formula, space group, case, theory, computed E_gap [eV], experiment
ScAl3N4, P-43m, -, LDA, 3.17, -
PtS2Cl2, "C2/m, #12", "two-dimensional (2D) nanosheet, 3-layer", r2SCAN+D3(BJ), 0.91, -
Zr6AlAs2, -, "(10-10)-oriented film, ca. 13 Å thick, in the ordered crystal's own setting, outermost Zr sites occupied by Sc", HSE06, 0.00, -
BeP2(001) surface, "P2_1/c, #14", 6.9 Å thick film, r²SCAN, 1.53, -
LaZrSbO6, P312, -, PBEsol, 3.27, -
hexagonal PdTe(10-10) surface, -, 7.2 Å thick film, WC, 0.00, "bulk PdTe (P63/mmc): band gap = 0 eV (a metal, no gap)"
BaLaMg5Si3, "Imm2, #44", -, PBEsol, 0.00, -
FeIr3Ga2(101) surface, "P4/mmm, #123", 11.4 Å thick film, PBEsol, 0.00, -
SrYAuSe3, -, "(010) film, about 8 Å thick (on the ordered crystal's own axes), with Te for the outermost Se", HISS+SOC, 1.99, -
Zr2PS2, "R-3m, #166", "two-dimensional (2D) nanosheet, 2-layer", r2SCAN+D3(BJ), 0.00, -
PbO(010) surface, "P2_12_12_1, #19", 8.2 Å thick film, HSE06, 3.06, bulk PbO (phase not stated): band gap = 1.9 eV (298 K)
CaBiO2I, "I4mm, #107", -, HISS+SOC, 2.72, -
KHI2, I4/mcm, "(100) surface, 3.9 Å film", HSE06, 4.99, -
ZrWCoSi2(100) surface, "I-4m2, #119", 7.5 Å thick film, BEEF-vdW, 0.00, -
BeZnS2, "Pmn2_1, #31", -, evGW0@r2SCAN, 4.36, -
Hf2TiSiC4, P3m1, -, r²SCAN, 1.09, -